BaEu2PdO5 (P4/mbm): calculated and measured properties

### Volume
| source | value | notes |
|---|---|---|
| lab | 14.40 Å³/atom | diffraction |
| r²SCAN | 14.52 Å³/atom | calculated |